Calculations on BaLaY2Pt4 [Pmmn] with r2SCAN yield a net magnetic moment μ of 0.00 μB/atom. Calculations on trigonal Rh3AgSn2 [P-3m1] with r2SCAN yield an E_form of -0.34 eV per atom. Calculations on orthorhombic ZrSnS3 [Pnma] with r2SCAN+rVV10 yield a volume of 24.0 Å3/atom. Experiment gives it a volume of 23.63 Å³/atom (295 K, diffraction). Calculations on the tetragonal ScVRu2 (001) surface [P4/mmm] with r2SCAN yield a work function φ of 2.63 eV. Calculations on the orthorhombic BaSrCeO4 (001) surface [Pnma] with r2SCAN yield a surface formation energy of 0.56 J m⁻². Calculations on monoclinic Rb2LuScO4 [C2/m] with HSE06 yield a calculated smallest direct gap of 5.00 eV. With r2SCAN, we obtain for the (331) surface of MgTe [F-43m] (remark: may be polar) a surface formation energy of 0.56 J m⁻². Calculations on trigonal Ti5S6 [P-3m1] with r2SCAN+rVV10 yield a calculated VBM–CBM gap of 0.00 eV. Calculations on monoclinic Cd30SnSe21S11 [Cm] with r2SCAN+rVV10 yield a bulk modulus B of 51 GPa. Calculations on Li at the Zn position (LiZn) in orthorhombic Zn2PI [Pna21] with derived from HSE06, and from the study of a defect (r2SCAN+rVV10, against HSE06's band edges, with one trapped carrier's self-interaction removed) yield a ΔE between dopant acceptor level E_A and nearest band edge of 0.76 eV. With HSE06+D3, we obtain for wurtzite BeS an E_form of -1.21 eV per atom. Experiment gives BeS (F-43m) a formation enthalpy of -55.8 kcal/mol (298 K). Calculations on tetragonal BaLaScRuSiO3 [P4/nmm] with r2SCAN yield a bulk modulus B of 123 GPa. With r2SCAN, we obtain for rhombohedral LiCa3CoO6 [R-3c] a volume of 11.2 Å3/atom. With r2SCAN, we obtain for the B2 ScPd (221) surface a work function φ of 3.44 eV. Calculations on monoclinic InSeF [C2/m] with r2SCAN+rVV10 yield a volume of 21.1 Å3/atom. Calculations on Ac3MgIr [R3m] with PBEsol yield a G of 18 GPa and a Young's modulus of 48 GPa. With r2SCAN, we obtain for the orthorhombic Sc2PtGe6 (041) surface [Cmmm] a surface formation energy of 0.97 J m⁻². Calculations on orthorhombic Ta16Au3C8Sb3 [Imm2] with r2SCAN yield a volume of 15.1 Å3/atom. Calculations on orthorhombic CuInTiS4 [Imma] with r2SCAN yield an E_form of -0.98 eV per atom. With r2SCAN+rVV10, we obtain for rhombohedral ordered AlGe0.75Si0.25Te [R-3m] a volume of 27.9 Å3/atom. With HSE06, we obtain for monoclinic ScRhO3 [P21/c] a calculated smallest direct gap of 3.44 eV and a calculated band gap with SOC of 3.35 eV. With r2SCAN, we obtain for LiZr2N3 [Immm] a G of 123 GPa and a Young's modulus of 303 GPa. Calculations on trigonal Zn7In2Te9 [P3m1] with r2SCAN yield an energy above the lowest-energy combination of other phases of 37 meV/atom and a density of states at the Fermi level of 0.07 per eV per atom. Calculations on orthorhombic Fe3Al3Si2 [Pnna] with r2SCAN yield a bulk modulus B of 141 GPa. Calculations on rhombohedral La2ThO5 [R-3m] with r2SCAN yield an E_form of -3.87 eV per atom. With r2SCAN, we obtain for hexagonal Fe2B [P-62m] an E_form of -0.17 eV per atom. Experiment gives Fe2B (tetragonal, I4/mcm) a formation enthalpy of -71.2 kJ/mol. Calculations on monoclinic Na3ScGe2Se6 [C2] with r2SCAN+rVV10 yield a G of 18 GPa and a Young's modulus of 46 GPa. With band alignment in G0W0 (on r2SCAN's bands), we obtain for the monoclinic CaAlGeN3 (001) surface [P21] an IP (G0W0, most stable surface) of 5.55 eV and a G0W0 electron affinity of the most stable surface of 0.49 eV. With r2SCAN+rVV10, we obtain for tetragonal Pr2VO4(AsO4) [I-4m2] (remark: 4f levels left out) a calculated VBM–CBM gap of 3.87 eV. Calculations on triclinic Rb12AgU5Br36 [P-1] with r2SCAN+U (remark: the magnetic order is undecided) yield a net magnetic moment μ of 0.09 μB/atom. With r2SCAN, we obtain for trigonal Pd3IrTe4 [P-3m1] a volume of 21.5 Å3/atom. Calculations on the (0001) surface of Zr12C8S5 [R3m] with r2SCAN yield a surface formation energy of 0.05 J m⁻².